Computed values

At the r2SCAN+U level, the (01-12) surface of pyrophanite (MnTiO3) [R-3] shows a surface energy of 1.18 J/m2.
According to DFT-r2SCAN, NaGe3P3 [Pmc21] has a bulk modulus of 33 GPa.
According to r2SCAN+rVV10, In$_3$Se$_2$S$_2$ [C2/m, No. 12] has an energy of formation of -0.68 eV/atom.
At the DFT-HSE06 level, tin disulfide [I$\bar{4}$2d, No. 122] shows a calculated band gap of 2.97 eV. In the lab, SnS2 (P-3m1) shows a band gap of 2.28 eV (single crystal, 300 K, indirect, XPS and IPES).
According to r2SCAN+rVV10, ordered CdSe$_{0.8}$S$_{0.2}$ [P3m1, No. 156] has a density of 5.45 g/cm³, an energy above competing phases of 5 meV/atom and a cohesive energy of 2.79 eV/atom.
At the Meep, on r2SCAN with the gap of HSE06 level, ordered MgSiAs$_{1.5}$P$_{0.5}$ [C2, No. 5] shows an efficiency of a flat lens's zone at 365 nm of 11 %.
According to DFT-r2SCAN, Hf$_3$C$_2$O [Immm, No. 71] has a root-mean-square Fermi velocity of 8.63 10⁵ m/s, a plasma frequency along a of 6.41 eV, a plasma frequency along b of 7.13 eV and a plasma frequency along c of 4.69 eV.
According to r2SCAN+rVV10, ordered Mg$_{0.5}$Hg$_{0.25}$Cd$_{0.25}$Se [I$\bar{4}$2m, No. 121] has a lattice thermal conductivity in its best direction at 300 K by the Boltzmann equation in r2SCAN of 2.21 W/(m K).
At the DFT-r2SCAN level, the (100) surface of Na2HgF6 [Pnnm] shows a surface energy of 0.18 J/m2.
At the DFT-r2SCAN level, the (011) surface of arsenic pentasulfide [Fdd2, No. 43] shows a surface energy of 0.15 J/m2.
According to DFT-r2SCAN, the (001) surface of MgInF5 [C2/c] (remark: perhaps lowered by a distortion) has a surface energy of 0.26 J/m2.
At the r2SCAN+U level, tavorite-type iron fluorosulfate [C2/c, No. 15] shows an energy of formation of -1.81 eV/atom.
At the r2SCAN with independent particles and HSE06's gap, at 589 nm level, Ca2Ti3O8 [C2/m] (gap: HSE06, wavelength: 589, thickness: 500) shows a refractive index at 589 nm, if that lies below the direct gap of 2.12 and a birefringence at 589 nm, if that lies below the direct gap of 0.139.
At the Boltzmann equation in r2SCAN+U level, Ruddlesden-Popper Sr$_3$Fe$_2$O$_6$ (remark: without scattering by spins) shows a ratio of the best direction's lattice thermal conductivity to the worst's at 600 K by the Boltzmann equation in r2SCAN+U of 1.30, a lattice thermal conductivity in its worst direction at 600 K by the Boltzmann equation in r2SCAN+U of 2.24 W/(m K) and a mean lattice thermal conductivity in r2SCAN+U at 600 K of 2.69 W/(m K).
According to r2SCAN with independent particles and HSE06's gap, at long wavelengths, lanthanum magnesium titanate [P2$_1$/c, No. 14] has a long-wave birefringence by independent particles of 0.026 and a long-wave refractive index by independent particles of 2.10.
According to r2SCAN, harmonic, Bi2Ga4O9 [Pbam] has a lowest optical phonon at Γ (negative if imaginary) by r2SCAN of -39 cm⁻¹, a highest phonon at Γ without the LO shift by r2SCAN of 865 cm⁻¹, a lowest phonon among the waves that double the cell (negative if imaginary) by r2SCAN of -38 cm⁻¹, a most imaginary phonon (negative, or 0 if there is none) by r2SCAN of -39 cm⁻¹ and a top of the phonon spectrum by r2SCAN of 877 cm⁻¹. In the lab, it shows a highest zone-centre phonon of 851 cm⁻¹ (powder, FTIR absorption peak).
At the DFT-r2SCAN level, Ra$_3$Y$_4$O$_9$ [R32, No. 155] shows a calculated least direct gap of 3.58 eV.
At the DFT-r2SCAN level, Hg$_4$In$_5$Te [C2/m, No. 12] shows a density of 8.96 g/cm³, an energy above competing phases of 22 meV/atom, a cohesive energy of 1.70 eV/atom and a states at Fermi level of 0.36 per eV per atom.
At the DFT-r2SCAN level, the (310) surface of Ti$_4$TaN$_4$ [I4/m, No. 87] shows a surface energy of 1.79 J/m2.
At the DD-RSH-CAM with spin-orbit coupling level, rhombohedral copper scandium oxide shows a calculated band gap of 4.59 eV. In the lab, CuScO2 (R-3m) shows an optical gap of 3.88 eV (3-layer polytype, powder, UV-vis absorption spectra).
At the DFT-r2SCAN level, Ba$_3$Ge$_2$B$_6$O$_{16}$ [P$\bar{1}$, No. 2] shows a shear modulus of 43 GPa and a Young's modulus of 111 GPa.
At the r2SCAN, with HSE06's ε∞ level, Li$_3$V$_4$O$_{12}$ [P1, No. 1] shows a highest vibration at Γ, with the longitudinal shift of 1011 cm⁻¹ and a width of negative permittivity between 770 and 1250 cm⁻¹ of 31.7 cm⁻¹.
According to vdW-DF-cx, Bi2SnTe4 [R-3m] has a net moment of 0.00 μB/atom.
According to DFT-HSE06, orthorhombic yttrium tungstate has a volume of 21.2 Å³/atom.
At the DFT-r2SCAN level, the (100) surface of Sr$_3$Sc$_2$Ge$_3$O$_{12}$ garnet (remark: may be polar) shows a surface energy of 1.56 J/m2.
At the DFT-r2SCAN level, Lu$_5$Ge$_3$ [P6$_3$/mcm, No. 193] shows a shear modulus of 65 GPa and a Young's modulus of 155 GPa.
According to G0W0@r2SCAN, LiSrGe$_2$ [Pnma, No. 62] has a lifetime of electrons at 2 eV by G0W0 of 6.5 fs, an inelastic mean free path of electrons at 2 eV by G0W0 of 2.8 nm, an inelastic mean free path of electrons at 5 eV by G0W0 of 0.9 nm, a lifetime of holes at 2 eV by G0W0 of 4.1 fs and an inelastic mean free path of holes at 2 eV by G0W0 of 1.5 nm.
At the DFT-HSE06 level, Tl$_2$SrO$_4$ [Pnma, No. 62] shows a calculated band gap of 1.24 eV.
According to DFT-r2SCAN, M'-type gadolinium tantalate has an energy of formation of -3.52 eV/atom.
At the DFT-r2SCAN level, NaFe$_4$As$_2$ [R$\bar{3}$m, No. 166] shows an energy of formation of -0.22 eV/atom.
At the DFT-r2SCAN level, Mg$_2$AlAsN$_4$ [Pmn2$_1$, No. 31] shows a lattice thermal conductivity in its best direction at 300 K by the Boltzmann equation in r2SCAN of 76.98 W/(m K).
According to HSE06+D3, NaSnI$_3$ [Cmc2$_1$, No. 36] has a volume of 36.7 Å³/atom.